First-principles data

| compound | space group | case | theory | remark | result | observed |
|---|---|---|---|---|---|---|
| PdMn2V3 | P4/mmm, no. 123 | - | HISS | - | calculated bandgap 0.0 eV | - |
| SrHg2Ga2 | I4/mmm | - | PBEsol+D3(BJ) | doubtful: it includes the strain energy of another functional's geometry | ΔEf -0.4 eV per atom | - |
| AlWMo2 | P4/mmm, no. 123 | - | GGA-PBEsol | - | elastic Debye temperature θD 369.6 K | - |
| Ni3C | R-3c | - | BEEF-vdW | - | cell volume per atom 10 Å3/atom | - |
| ordered TiW0.5Mo0.5SSe3 | Pmm2, no. 25 | +2% biaxial strain parallel to (010) | rVV10 | - | cell volume per atom 22 Å3/atom | - |
| ZrSrSi2O7 | C2, no. 5 | +1% biaxial strain parallel to (001) | GGA-PBEsol | without LO-TO splitting | top zone-centre optical mode 949 cm⁻¹ | - |
| Ga4MgSr | P-6m2, no. 187 | - | GGA-PBEsol | - | ΔEf -0.4 eV per atom | - |
| K2Mg2PAs | P4mm | - | LAK | doubtful | harmonic average of the effective mass of holes over crystal directions 0.767 m_0 | - |
| La2NiSb | Amm2 | on the lattice of Sc2NiSb | r²SCAN | without LO-TO splitting | top zone-centre optical mode 299 cm⁻¹ | - |
| YLiTe2 | P3m1, no. 156 | - | RPA@r2SCAN | doubtful: it includes the strain energy of another functional's geometry | ΔEf -1.5 eV per atom | - |
| AuGa | I41/amd | - | r2SCAN-L | - | calculated bandgap 0.0 eV | AuGa (B31): band gap 0 eV (a metal, no gap) |
| ordered PbHg2Se1.5S1.5 | P1, no. 1 | +3% biaxial strain parallel to (001) | GGA-PBEsol | without LO-TO splitting | top zone-centre optical mode 266 cm⁻¹ | - |
| HfTiIr2Cu2Ga2 | P-4m2 | - | r2SCAN+SOC | - | calculated bandgap 0.0 eV | - |
| ordered Sn0.5Ge0.5S0.75Se0.25 | Cm, no. 8 | - | GGA-PBEsol | - | density ρ 5.184 g cm⁻³; mean NN distance 2.632 Å; lattice constant a 13.29 Å; length of lattice vector b 3.945 Å; c 6.927 Å; lattice parameter β (conventional cell) 100.3 degrees | - |
| TaSb2 | I4/mmm, no. 139 | lattice parameters set to HfSb2 values | LAK | - | calculated bandgap 0.0 eV | unstrained TaSb2 (C2/m): band gap 0 eV (a metal, no gap) |
| Ni8V3Nb | Immm, no. 71 | +1% biaxial strain parallel to (001) | GGA-PBEsol | - | lowest zone-center optical phonon frequency (negative if imaginary) -78.41 cm⁻¹ | - |